Computed values

Co2NiCu (R3m, #160), (10-10) biaxial strain, ε = +0.8%
functional: EAM (force field)
volume: 11 Å3/atom

Sr3V4In (I4/mcm)
functional: GGA-PBE
volume: 29 Å3/atom

SrCdOS (R3m), at 4 GPa
functional: GGA-PBE
volume: 19 Å3/atom

AgPO2 (P4mm)
functional: PBE+D3(BJ)
volume: 12 Å3/atom

SrSi6N8 (Imm2, #44)
functional: PET-OMat-S (machine-learned potential)
volume: 12 Å3/atom
lab value: volume = 11.64 Å³/atom (diffraction)

potassium hexachlorotungstate(IV) (Fm-3m, #225)
functional: GGA-PBE
volume: 28 Å3/atom

BaCu2S2 (I4/mmm, #139), uniaxially strained by +2% along [100]
functional: GGA-PBEsol
volume: 18 Å3/atom
lab value: unstrained BaCu2S2 (Pnma): volume = 19.51 Å³/atom (diffraction)

Cd4S3Se (C2/m, #12)
functional: r²SCAN
volume: 21 Å3/atom

tungsten phosphide (P-6m2, #187)
functional: r²SCAN
volume: 14 Å3/atom
lab value: WP (Pnma): volume = 14.39 Å³/atom (diffraction)

Ba3Hf2SnO9 (Cmmm), at 10 GPa
functional: DFT-LDA
volume: 13 Å3/atom

calcite-type scandium borate (R-3c, #167), (0001) biaxial strain, ε = +2.4%
functional: GGA-PBE
volume: 10 Å3/atom
lab value: unstrained ScBO3 (R-3c): volume = 9.93 Å³/atom (diffraction)

TaRuN2 (P-6, #174)
functional: GGA-PBEsol
volume: 11 Å3/atom